First-principles data

rutile GeO2 in P42/mnm by HSEsol -> lattice parameter a 4.373 angstrom, lattice constant c 2.849 angstrom; vs expt.: a = 4.39, c = 2.86 Å (rutile)
rock-salt CaSe by r²SCAN -> computed electronic band gap 2.52 eV; vs expt.: band gap = 3.85 eV (NaCl type, single crystal, 2 K, indirect, X conduction band to Γ valence band)
orthorhombic CoB in Pnma, no. 62 by vdW-DF3-opt2 -> m_spin(Co) 0.00 Bohr magnetons
hexagonal perovskite Ba5Nb4O15 by PBEsol -> ΔHf -3.02 eV atom⁻¹
monoclinic Na2Ti3O7 in P21/m, no. 11 by r²SCAN -> ΔHf -3.02 eV atom⁻¹; vs expt.: formation enthalpy = -850 kcal/mol, or -3.072 eV/atom (298 K)
tetragonal La4InSbS9 in P41212, no. 92 by r2SCAN0 -> lattice parameter a 10.350 angstrom, lattice constant c 28.319 angstrom; vs expt.: a = 10.273, c = 28.312 Å (293 K, diffraction)
cubic GaV4S8 in F-43m, no. 216 by PBEsol -> lattice parameter a 9.508 angstrom; vs expt.: a = 9.661 Å (300 K, X-ray powder diffraction)
orthorhombic Ag2CrO4, based on the r2SCAN crystal structure by B3LYP -> computed electronic band gap 2.80 eV; vs expt.: band gap = 1.74 eV (orthorhombic, powder, UV-vis diffuse reflectance)